Computed values

compound  space group  case  method  remark  result  measured
ordered In0.5Ga0.5S  -  two-dimensional crystal, uniaxial ε = -0.5% along the shortest lattice translation  CHGNet 0.3.0 (machine-learned potential)  -  strain energy per atom 0.059 meV atom⁻¹; σ2D (uniaxial, tensile positive) -0.135 N/m  -
tetragonal tantalum arsenide  I41md  -  PBEsol  -  unit-cell parameter a 3.432 angstrom; lattice constant c 11.60 angstrom; ρ 12.44 g/cm^3; mean distance to the closest neighbouring atom 2.597 angstrom  a = 3.435, c = 11.641 Å (body-centred tetragonal NbAs type, literature crystal structure determination)
Cs2GeCl6  Fm-3m  -  PET-MAD-S 1.6 (machine-learned potential)  -  lowest zone-center optical phonon frequency (negative if imaginary) 68.76 1/cm  -
tellurium-I  -  ε_biax = -2% in the (0001) plane  HSE06  -  computed Eg (direct) 0.432 eV  unstrained Te (P3121): band gap 0.33 eV
3C-silicon carbide  -  -2.4% strain applied along the [001] axis  WC  -  computed Eg (direct) 4.447 eV  unstrained SiC (3C, F-43m): smallest direct gap 6.0 eV (298 K)
cubic hafnium(IV) nitride  Fd-3m  -  PBE  doubtful  hole effective mass (harmonic mean over directions) 0.659 mₑ  -
rhombohedral ordered InP0.5Sb0.5  R3m  uniaxially strained by +2.4% along [1-100], zero transverse strain  SevenNet-l3i5 (machine-learned potential)  -  strain energy per atom 3.819 meV atom⁻¹; applied uniaxial stress (σ > 0 for tension) 1.597 GPa  -
monoclinic NaLiCr2O4  P2  -  PBE+U  -  maximum local spin moment 2.930 μ_B  -
monoclinic SnGeSiN4  P21/m  ε_biax = -1% in the (001) plane  HSE06@PBE  -  computed bandgap 3.36 eV  -
β-gallium oxide  C2/m  ε_biax = -1.5% in the (010) plane  MACE-MPA-0 (machine-learned potential)  -  volume 10.7 Å³/atom  unstrained Ga2O3 (C2/m): volume 10.44 Å³/atom (273 K, diffraction)
H2FeO2  -  two-dimensional crystal, isotropic in-plane strain of +0.5%  HSE06  -  conduction band minimum below the vacuum level 1.07 eV  -
TlAlH4  I4/mcm  -  PBEsol  without LO-TO splitting  highest optical phonon frequency at Γ 1756 1/cm  -